formula, space group, case, functional, remark, result, experimental value
W3MoSi8, "P2/m, monoclinic", -, optB86b-vdW, -, density of states within about 0.4 eV of the Fermi level 0.130 states/eV per atom, -
SrScB4C4, "P4/m, tetragonal", uniaxially strained by -1% along [110], DFT (PBE), -, density of states within about 0.2 eV of the Fermi level 0.114 states/eV per atom, -
Ga4TeSeS2, Pm, -, DFT (PBEsol), -, hole mass (harmonic mean over directions) 0.673 m_e, -
Sr2Hg4TlIn, R-3m, -3.6% uniaxial strain along [0001], DFT-LDA, -, density of states within about 0.2 eV of the Fermi level 0.455 states/eV per atom, -
MgZnO2, "R-3m, rhombohedral", -, r2SCAN+D4, doubtful: it includes the strain energy of another functional's geometry, energy relative to the Cm structure -14.05 meV/atom, -
Ta2WMoAl12, "Pmmm, orthorhombic", under +3% shear between [001] and [010], DFT (PBEsol), doubtful, density of states within about 0.4 eV of the Fermi level 0.374 states/eV per atom, -
WAg, "Pm-3m, cubic", at 2 GPa, DFT (PBE), -, density of states within about 0.2 eV of the Fermi level 1.262 states/eV per atom; mean Fermi velocity 3.756 10⁵ m/s, -
wurtzite indium monoantimonide, "P63mc, hexagonal", "(0001) biaxial strain, ε = -2%", AM05, without LO-TO splitting, highest zone-center phonon frequency 185 cm-1, "unstrained InSb (zinc blende, F-43m): highest zone-centre phonon 180 cm⁻¹ (Raman spectroscopy)"
HfZr4NbN6, Cm, +1.5% biaxial strain in the (001) plane, DFT (PBEsol), -, volume 11.7 Å³/atom, -
MgY2NiLi, "Cmmm, orthorhombic", -, optB86b-vdW, -, volume 22.8 Å³/atom, -
Cd2SSe, "P-4m2, tetragonal", "(001) biaxial strain, ε = +3%", PET-OMat-S (machine-learned potential), -, "energy relative to the unstrained cell 6.740 meV/atom; mean in-plane stress, positive in tension 1.297 GPa", -
TaNbAsP, "Imm2, orthorhombic", "(010) biaxial strain, ε = -1.2%", DFT (PBE), -, "density of states within about 0.2 eV of the Fermi level 0.143 states/eV per atom; energy relative to the unstrained cell 3.956 meV/atom; mean in-plane stress, positive in tension -3.291 GPa", -
NaBe2BO3F2, R32, -, revPBE+D3(BJ), -, mean electron effective mass 0.62 m_e, -
GeSi3, "Pmc21, orthorhombic", under +4.5% shear between [001] and [100], Tersoff (force field), -, lowest optical phonon at the zone centre (negative if imaginary) 119.8 cm⁻¹, -
Co2RhAl3, "P4/mmm, tetragonal", -, PET-OMat-S (machine-learned potential), -, volume 12.3 Å³/atom, -
CsCl-type ZrRu, -, at 6 GPa, DFT (PBE), -, volume 16.9 Å³/atom, ZrRu (Pm-3m) at ambient pressure: volume 17.21 Å³/atom (diffraction)
La2NiZnO6, "R-3, rhombohedral", -, HSE06 hybrid DFT, -, theoretical band gap 2.26 eV, -
CsNaCd8Bi6, Pmmm, +1.5% biaxial strain in the (001) plane, PET-OMat-S (machine-learned potential), -, "energy relative to the unstrained cell 0.888 meV/atom; mean in-plane stress, positive in tension 0.282 GPa", -
TiMoN2, "P-3m1, trigonal", -, r2SCAN+rVV10, -, mean Fermi velocity 3.984 10⁵ m/s, -
Sr2NbTiO6, I4/m, -, DFT (PBE), -, formation energy -3.14 eV/atom, -
MnCoPd3Ni3, "P-4m2, tetragonal", -, DFT (PBE), -, lattice constant a 3.728 Å; lattice constant c 7.526 Å; density 9.669 g/cm³; mean distance to the nearest neighbour 2.574 Å; shortest distance from Pd to its first shell of neighbours 2.572 Å; longest distance from Pd to its first shell of neighbours 2.759 Å, -
NbW, Cmmm, -, r2SCAN meta-GGA, -, theoretical band gap 0.00 eV, -
TiP, P63/mmc, -, DFT (PBEsol), -, volume 15.3 Å³/atom, -
HfTa3C4, "Pm-3m, cubic", "(111) biaxial strain, ε = +1%", SevenNet-0 (machine-learned potential), -, "energy relative to the unstrained cell 2.936 meV/atom; mean in-plane stress, positive in tension 4.074 GPa", -
Na2SrV4O12, P4/nbm, +3% uniaxial strain along [110], DFT (PBEsol), -, volume 14.8 Å³/atom, unstrained Na2SrV4O12 (P4/nbm): volume 14.77 Å³/atom (diffraction)
Li4CoAuIn2, R3m, -, r2SCAN+rVV10, -, net magnetic moment 0.23 μB/atom, -
delta′-Ti2N, I41/amd, -1.6% biaxial strain in the (001) plane, DFT-LDA, -, theoretical band gap 0.00 eV, -
In4Ga2N3As3, "Cm, monoclinic", -, PET-OMAD-S (machine-learned potential), -, volume 19.5 Å³/atom, -
NaW2O6, "Fm-3m, cubic", -, PET-OMAD-S (machine-learned potential), -, volume 12.6 Å³/atom, -
YAg4In, F-43m, -, DFT-LDA, -, density 9.384 g/cm³; mean distance to the nearest neighbour 2.864 Å; lattice constant a 7.661 Å; mean distance from the Ag site to its 6 nearest neighbours 2.709 Å, -
TaPbSe2, P-6m2, -, rev-vdW-DF2, -, density of states within about 0.2 eV of the Fermi level 0.423 states/eV per atom; mean Fermi velocity 5.248 10⁵ m/s, -
FeB3N4, "P-6m2, hexagonal", -, vdW-DF-cx, -, density of states within about 0.2 eV of the Fermi level 0.165 states/eV per atom, -